DFT results

compound  space group  functional  cell volume per atom [A^3/atom]  measured
BaZnF<sub>4</sub> (barium zinc fluoride)  Cmc2<sub>1</sub>, No. 36  r²SCAN  15  volume 14.79 Å³/atom (10 K, diffraction)